DFT results

## rhombohedral LaAlO3 [R-3c], +2.4% uniaxial strain along [1-100]
r2SCAN+SOC results
theoretical minimum vertical band gap: 4.075 eV
observed: unstrained LaAlO3 (R-3c): band gap 5.6 eV (single crystal, optical measurement)

## rhombohedral SrZnNBr [R-3m, #166]
DD-PBE0 results
theoretical minimum vertical band gap: 2.566 eV

## hexagonal SiSn [P63mc, #186]
DD-PBE0 results
theoretical minimum vertical band gap: 0.737 eV

## monoclinic CsKLi2ZrSe4 [P2, #3]
HSE06 results
theoretical minimum vertical band gap: 3.408 eV

## Pb5Se4Te [R3m], on the lattice of Hg5Se4Te
AM05 results
remark: doubtful: the gap is so narrow that the bands may be crossed or inverted
theoretical minimum vertical band gap: 0.406 eV

## monoclinic InGaY4As6 [Cm, #8]
HISS results
theoretical minimum vertical band gap: 0.186 eV

## AgCd2AlS4 [I-42m]
DD-r2SCANH results
theoretical minimum vertical band gap: 3.034 eV

## orthorhombic indium sulfide [Imm2, #44], +1% [100] uniaxial strain
GLLB-SC results
theoretical minimum vertical band gap: 2.277 eV
observed: unstrained In2S3 (β, I41/amd): smallest direct gap 2.03 eV (300 K, optical)

## tetragonal LiLa2AuO2S2 [P-4m2, #115]
HISS+SOC results
theoretical minimum vertical band gap: 2.750 eV

## AlTaO4 [P2/c]
TASK results
theoretical minimum vertical band gap: 5.099 eV

## ScGe2NbO6 [Amm2]
evGW0@r2SCAN results
theoretical minimum vertical band gap: 5.058 eV

## rhombohedral InAl4N2P3 [R3m, #160], (10-10) biaxial strain, ε = +1%
r2SCAN results
remark: doubtful: the gap is so narrow that the bands may be crossed or inverted
theoretical minimum vertical band gap: 0.043 eV